Computed values

DFT-HSE06 gives O4Sn3 (space group P2_1/c) a calculated smallest direct gap of 2.76 eV. r2SCAN+rVV10 gives wurtzite AlN (space group P6_3mc) a calculated smallest direct gap of 4.87 eV. As measured, it has a band gap of 6.2 eV (wurtzite, 300 K, direct). DFT-HSE06 gives Li2O2 (space group P-62m) a calculated smallest direct gap of 5.15 eV. When Li2O2 (P63/mmc) is measured, the optical gap is 3.0 eV (powder, 295 K, UV/Vis diffuse reflectance). DFT-HSE06 gives SSe8 (space group P1) a calculated smallest direct gap of 2.26 eV.